Experiment gives unstrained ClCu (P63mc) a volume of 21.25 Å³/atom (diffraction). We ran PET-OMat-S (machine-learned potential) on wurtzite ClCu (No. 186) ((0001) in-plane biaxial strain of -1%) and found that its volume per atom is 20 Å^3/atom.
When C2GaNb (No. 164) is calculated with PET-OMAD-S (machine-learned potential), the volume per atom is 13 Å^3/atom.
As measured, TiO2 (P42/mnm) has a volume of 10.41 Å³/atom (diffraction). When TiO2-II (Pbcn) is calculated with GFN1-xTB (tight binding), the volume per atom is 9 Å^3/atom.
Measurements on unstrained O2W (P21/c) find a volume of 11.09 Å³/atom (diffraction). When rutile-type O2W ((001) in-plane biaxial strain of +1.2%) is calculated with GGA-PBEsol, the volume per atom is 11 Å^3/atom.